Calculated properties

When MnFe2Co (Pmmm) (-2.25% uniaxial strain along [100]) is calculated with DFT-PBEsol, the magnetic moment per atom is 2.01 μB/atom.
We ran DFT (LDA) on LaCrGe$_3$ (P6$_3$/mmc, #194) (spins ferromagnetic) and found that its magnetic moment per atom is 0.25 μB/atom. Experimentally, LaCrGe3 (hexagonal, P63/mmc) has a saturation moment per atom of 0.25 μB.
When Fe$_2$CoNi (Cm, #8) (at 10 GPa) is calculated with DFT-r2SCAN, the magnetic moment per atom is 2.00 μB/atom.
When FePtNi$_6$ (Pmm2, #25) (-1.5% biaxial strain in the (001) plane) is calculated with DFT-PBEsol, the magnetic moment per atom is 0.88 μB/atom.
When Hf2TiVN4 (Cmmm) (+2% biaxial strain in the (001) plane, other dimensions held) is calculated with DFT (LDA), the magnetic moment per atom is 0.11 μB/atom.
We ran AM05 on NaTiNBr (R3m, #160) and found that its magnetic moment per atom is 0.24 μB/atom.
We ran PBE+U on SrGdMn$_2$O$_5$ (I4/mmm, #139) and found that its magnetic moment per atom is 0.22 μB/atom.
We ran DFT (LDA) on CoPd$_3$Ni$_2$ (Amm2, #38) (+3% biaxial strain in the (001) plane) and found that its magnetic moment per atom is 0.73 μB/atom.
We ran DFT-PBEsol on Hf2Ru2VN5 (I4/mmm) (remark: doubtful) and found that its magnetic moment per atom is 0.09 μB/atom.
When wolframite-type FeWO$_4$ (+2% uniaxial strain along [001]) is calculated with DFT-PBE, the magnetic moment per atom is 0.67 μB/atom.
When Mn5Ga3Al2 (C2/m) (spins ferromagnetic) is calculated with DFT-PBE, the magnetic moment per atom is 1.22 μB/atom.
When PtNi$_3$ (Pmmm, #47) is calculated with DFT-PBEsol, the magnetic moment per atom is 0.59 μB/atom. Measurements on Ni0.75Pt0.25 (alloy) find a saturation moment per atom of 0.44 μB.